Task: estimate the r2SCAN+rVV10 with independent particles and HSE06's gap result for CuInTe2 (I-42d) (on the r2SCAN+rVV10 structure) (remark: at long wavelengths).
Answer: refractive index 3.20 and birefringence 0.0836
Experiment gives CuInTe2 (I-42d) a refractive index of 3.05 (300 K, long-wavelength limit).

Q: What does revPBE+D3 give for BeAlSiO4(OH) (No. 14) (remark: of the electrons alone, at long wavelengths)?
A: The refractive index is 1.69 and the birefringence is 0.0199.
When BeAlSiO4(OH) (P21/c) is measured, the refractive index is 1.655 (euclase, single crystal, at 589 nm, single value) and the size of the birefringence is 0.019 (euclase, single crystal, at 589 nm).

Task: estimate the B3LYP result for baryte (barium sulfate) (remark: of the electrons alone, at long wavelengths).
Answer: refractive index 1.61 and birefringence 0.0124
In the lab, it shows a refractive index of 1.636 (barite) and a size of the birefringence of 0.012 (baryte, single crystal, at 589 nm).

Q: What does PBE+D3 give for praseodymium aluminate (No. 167) (remark: of the electrons alone, at long wavelengths)?
A: The refractive index is 2.15 and the birefringence is 0.0244.

Task: estimate the DFT (LDA) result for anglesite (PbSO4) (Pnma) (remark: of the electrons alone, at long wavelengths).
Answer: refractive index 1.97 and birefringence 0.0249
Experiment gives it a refractive index of 1.85 (at 589 nm, single value for anisotropic crystal) and a size of the birefringence of 0.017 (anglesite, single crystal, at 589 nm).

Q: What does hybrid DFT (HSE06) give for ferroelectric lithium niobate (No. 161) (remark: of the electrons alone, at long wavelengths)?
A: The refractive index is 2.13 and the birefringence is 0.0637.
As measured, it has a refractive index of 2.286 (single crystal, n0) and a size of the birefringence of 0.09 (single crystal, at 589 nm).

Task: estimate the DFT (r2SCAN) result for Zn2Te3O8 (C2/c) (on the r2SCAN+D4 structure) (remark: of the electrons alone, at long wavelengths).
Answer: refractive index 2.03 and birefringence 0.248

Q: What does r2SCAN with independent particles and r2SCAN's gap, at 589 nm give for magnesium silicide (No. 225) (on the r2SCAN structure)?
A: The refractive index is 4.84 and the birefringence is 0.000.
When Mg2Si (Fm-3m) is measured, the refractive index is 4 (at 550 nm, approximate value).

Task: estimate the r2SCANh result for Ba2ZnSi2O7 (No. 15) (remark: of the electrons alone, at long wavelengths).
Answer: refractive index 1.70 and birefringence 0.0226

Task: estimate the r2SCAN+D3 result for rock-salt cesium fluoride (remark: of the electrons alone, at long wavelengths).
Answer: refractive index 1.51 and birefringence 0.000
When it is measured, the refractive index is 1.478 (cubic, at 589 nm, 298 K).

Task: estimate the PBEsol+U result for lawrencite (ferrous chloride) (remark: of the electrons alone, at long wavelengths, on the crystal relaxed again in that, with a U of 3.5 eV on Fe; relaxed again into space group R-3m).
Answer: refractive index 1.85 and birefringence 0.300
When it is measured, the refractive index is 1.57 (lawrencite, at 589 nm).

Task: estimate the DFT (r2SCAN) result for greenockite (cadmium sulfide) (remark: of the electrons alone, at long wavelengths).
Answer: refractive index 2.32 and birefringence 0.0149
When CdS (P63mc) is measured, the refractive index is 2.506 (greenockite, at 589 nm) and the size of the birefringence is 0.017 (single crystal, at 1400 nm).

Q: What does PBEsol+U give for chromia (No. 167) (remark: of the electrons alone, at long wavelengths, on the crystal relaxed again in that, with a U of 2.8 eV on Cr)?
A: The refractive index is 2.58 and the birefringence is 0.0697.
Experiment gives Cr2O3 (R-3c) a refractive index of 2.5 (eskolaite, approximate value).

Q: What does DFT-PBE give for perovskite potassium magnesium fluoride (remark: of the electrons alone, at long wavelengths)?
A: The refractive index is 1.44 and the birefringence is 0.000.
Experimentally, it has a refractive index of 1.404 (at 632.8 nm).

Q: What does HSEsol give for CdCl2-type nickel iodide (No. 166) (remark: of the electrons alone, at long wavelengths)?
A: The refractive index is 2.35 and the birefringence is 0.413.

Task: estimate the r2SCANh result for aeschynite-type calcium metatantalate (remark: of the electrons alone, at long wavelengths).
Answer: refractive index 2.08 and birefringence 0.163

Q: What does DFT-PBE give for boron nitride (No. 216) (remark: of the electrons alone, at long wavelengths)?
A: The refractive index is 2.15 and the birefringence is 0.000.
As measured, it has a refractive index of 2.117 (cubic (zincblende), at 589 nm, 300 K). As measured, BN (hexagonal layered (hBN), P63/mmc) has a size of the birefringence of 0.9 (single crystal, at 250 nm, optically negative, imaging spectroscopic ellipsometry).

Q: What does hybrid DFT (HSE06) give for chalcopyrite copper gallium sulfide (remark: of the electrons alone, at long wavelengths)?
A: The refractive index is 2.52 and the birefringence is 0.00113.
When it is measured, the refractive index is 2.67 (chalcopyrite) and the size of the birefringence is 0.0057 (ne < no).

Q: What does r2SCAN with independent particles and r2SCAN's gap, at long wavelengths give for Bi12GeO20 (No. 197) (on the r2SCAN structure)?
A: The refractive index is 2.42 and the birefringence is 0.000.
In the lab, Bi12GeO20 (I23) shows a refractive index of 2.55.

Q: What does DFT (r2SCAN) give for Na2MoO4 (Fd-3m) (on the r2SCAN+D4 structure) (remark: of the electrons alone, at long wavelengths)?
A: The refractive index is 1.68 and the birefringence is 0.000.
As measured, Na2MoO4 (Fd-3m) has a refractive index of 1.714.

Q: What does r2SCAN with independent particles and r2SCAN's gap, at long wavelengths give for beta-lithium gallate (on the r2SCAN structure)?
A: The refractive index is 1.78 and the birefringence is 0.0132.
When it is measured, the refractive index is 1.7702 (single crystal, at 410 nm, least principal value).

Task: estimate the r2SCAN+D3 result for strontium thiogallate (No. 70) (remark: of the electrons alone, at long wavelengths).
Answer: refractive index 2.21 and birefringence 0.217

Q: What does DFT-PBE give for Na2W2O7 (Cmce) (remark: of the electrons alone, at long wavelengths)?
A: The refractive index is 1.78 and the birefringence is 0.226.

Task: estimate the PBE+D3 result for orthorhombic CsPbBr3 (Pnma) (remark: of the electrons alone, at long wavelengths).
Answer: refractive index 2.09 and birefringence 0.0440